| Crystal | Space group | System | Theory | Remark | Result | measured |
|---|---|---|---|---|---|---|
| Cu2GaIr | Fm-3m | - | DFT-PBEsol | - | formation energy 0.0 eV per atom | - |
| cubic strontium titanium trioxide | Pm-3m | - | DFT-PBEsol | - | Poisson's ratio (Hill average) 0.238; longitudinal speed of sound in a polycrystal 8.140 km/s; transverse speed of sound in a polycrystal 4.773 km/s; elastic Debye temperature 691.4 K | Poisson's ratio 0.236, longitudinal speed of sound 8.029 km/s (perovskite, 298 K, Hill average of single-crystal elastic constants, ultrasonic pulse), transverse speed of sound 4.778 km/s (perovskite, cubic, 298 K, Hill average of single-crystal constants, ultrasonic pulse), Debye temperature 490 K |
| GePbSSe | P4/mmm | - | SevenNet-l3i5 (machine-learned potential) | - | elastic constant C44 17.72 GPa; Poisson's ratio (Hill average) 0.271; longitudinal speed of sound in a polycrystal 3.893 km/s; transverse speed of sound in a polycrystal 2.182 km/s; elastic Debye temperature 245.8 K | - |
| cadmium selenochromite spinel | - | -1% uniaxial strain along [111] | DFT-PBE | - | volume 23 Å³ per atom | unstrained CdCr2Se4 (Fd-3m): volume 22.12 Å³/atom (diffraction) |
| BaCaHf2O6 | I-42m | - | r2SCANh | - | calculated smallest direct gap 5.610 eV | - |
| AlIn2P3 | P3m1 | - | GFN1-xTB (tight binding) | - | volume 25 Å³ per atom | - |
| AlCu2GaO4 | P-3m1 | - | GW (G₀W₀@PBE) | - | calculated band gap 2.6 eV | CuAl0.5Ga0.5O2 (alloy, R-3m): band gap 2.84 eV (optical absorption) |
| Hf3N4O6Zr3 | Cm | +1% uniaxial strain along [010] | DFT-PBE | - | calculated smallest direct gap 2.994 eV | - |
| Bi2WO6 | Aea2 | +1.6% uniaxial strain along [001], other dimensions held | DFT-PBEsol | doubtful | mean electron effective mass 1.93 electron masses | - |
| HfPdSi4 | F222 | at 20 GPa | CHGNet 0.3.0 (machine-learned potential) | - | volume 14 Å³ per atom | - |
| CdSeTeZn | Pmm2 | - | GLLB-SC | - | hole mass (harmonic mean over directions) 0.226 m_e | - |
| Ca4NbScSe8 | C2/m | on the lattice of Sr4ScNbSe8 | DFT-PBE | - | mean distance to the nearest neighbour 2.741 Å; mean distance from the Ca site to its first shell of neighbours 3.350 Å | - |
| AsLi2MgO8PSr | P3 | on the lattice of Li2BaMgAsPO8 | DFT-PBEsol | - | calculated smallest direct gap 4.195 eV | - |
| MgO6Zn5 | R3 | - | HSE06@PBE | - | calculated band gap 3.0 eV | - |
| B2 CoTi | Pm-3m | - | EAM (force field) | without LO-TO splitting | highest zone-center phonon frequency 269 cm⁻¹ | - |
| Pt3S2Se4 | C2/m | C2/m order with 44% unlike pairs | PBE+D3(BJ) | - | energy relative to the C2/m order with 50% unlike pairs 1.703 meV/atom | - |
| TiSnSi2O8 | Pmmn | - | DFT-r2SCAN | doubtful: it includes the strain energy of another functional's geometry | energy relative to the Immm order -4.983 meV/atom | - |
| Al2InN4Sc | P3m1 | - | GW (G₀W₀@PBE) | - | calculated smallest direct gap 2.624 eV | - |
| MgO2Zn | P3m1 | P3m1 order with 12% unlike pairs | PW91 | doubtful: it includes the strain energy of another functional's geometry | energy relative to the P3m1 order with 25% unlike pairs 1.383 meV/atom | - |
| KNaH2O2 | Pm | - | HSE06@PBE | - | calculated smallest direct gap 4.666 eV | - |
| Ag3Cu3Sn2 | Pm | +1.5% biaxial strain in the (001) plane | DFT-PBEsol | - | lattice constant a 4.912 Å; lattice constant b 4.506 Å; lattice constant c 5.839 Å; density 9.661 g/cm³; mean distance to the nearest neighbour 2.691 Å; shortest distance from Sn to its first shell of neighbours 2.693 Å | - |
| As2SeZn4 | P-6m2 | - | optB88-vdW | - | volume 25 Å³ per atom | - |
| cubic CsSnBr3 | Pm-3m | - | PBEsol+D3 | - | longitudinal speed of sound in a polycrystal 3.167 km/s; transverse speed of sound in a polycrystal 1.709 km/s; elastic Debye temperature 170.2 K | - |
| Co3Cu2Ta | Cm | - | DFT-r2SCAN | - | calculated band gap 0.0 eV | - |